{"compound": "Sr3Sc4O8", "space_group": "R-3m", "method": "DFT-r2SCAN", "rigidity modulus [GPa]": 81, "elastic modulus (E) [GPa]": 202}
{"compound": "MgMn4S5", "space_group": "R-3m", "method": "DFT-r2SCAN", "rigidity modulus [GPa]": 49, "elastic modulus (E) [GPa]": 123}
{"compound": "Cu4NiRh2SnO8", "space_group": "P2/m", "method": "r2SCAN+U", "rigidity modulus [GPa]": 49, "elastic modulus (E) [GPa]": 135}
{"compound": "LaCoN", "space_group": "P4_2/mmc", "method": "DFT-r2SCAN", "rigidity modulus [GPa]": 56, "elastic modulus (E) [GPa]": 147}
{"compound": "Mg2CdSb2", "space_group": "P4_2/nmc", "method": "r2SCAN+rVV10", "rigidity modulus [GPa]": 18, "elastic modulus (E) [GPa]": 47}
{"compound": "AgAu2NbTe4", "space_group": "P-42m", "method": "r2SCAN+rVV10", "rigidity modulus [GPa]": 16, "elastic modulus (E) [GPa]": 40}
{"compound": "Cu3AlTe2I2", "space_group": "P-4m2", "method": "DFT-r2SCAN", "rigidity modulus [GPa]": 21, "elastic modulus (E) [GPa]": 54}
{"compound": "Y2ReO5", "space_group": "I4/m", "method": "DFT-r2SCAN", "rigidity modulus [GPa]": 70, "elastic modulus (E) [GPa]": 185}
{"compound": "calcium bismuth tantalate", "space_group": "C2/m", "method": "r2SCAN+rVV10", "rigidity modulus [GPa]": 56, "elastic modulus (E) [GPa]": 140}
{"compound": "Pb7Bi4Te13", "space_group": "P-1", "method": "r2SCAN+rVV10", "rigidity modulus [GPa]": 21, "elastic modulus (E) [GPa]": 52}
{"compound": "CuIn3P2Te2", "space_group": "P-4m2", "method": "r2SCAN+rVV10", "rigidity modulus [GPa]": 27, "elastic modulus (E) [GPa]": 70}
{"compound": "Ti3SiC3", "space_group": "P6_3mc", "method": "DFT-r2SCAN", "rigidity modulus [GPa]": 120, "elastic modulus (E) [GPa]": 304}
{"compound": "Cs2Te2S", "space_group": "Pnma", "method": "r2SCAN+rVV10", "rigidity modulus [GPa]": 9, "elastic modulus (E) [GPa]": 22}
{"compound": "Na2PbNiO4", "space_group": "C2/m", "method": "r2SCAN+U", "rigidity modulus [GPa]": 61.2, "elastic modulus (E) [GPa]": 153}
{"compound": "ZrSiO4", "space_group": "I41/amd", "method": "DFT-PBEsol", "rigidity modulus [GPa]": 101, "elastic modulus (E) [GPa]": 264, "experiment": "shear modulus 109.3 GPa (single crystal, 295 K, Voigt-Reuss-Hill average of measured adiabatic elastic constants), Young's modulus 165 GPa (zircon, ceramic, 298 K)"}
{"compound": "SrTa2Si4O14", "space_group": "Pc", "method": "DFT-r2SCAN", "rigidity modulus [GPa]": 56, "elastic modulus (E) [GPa]": 138}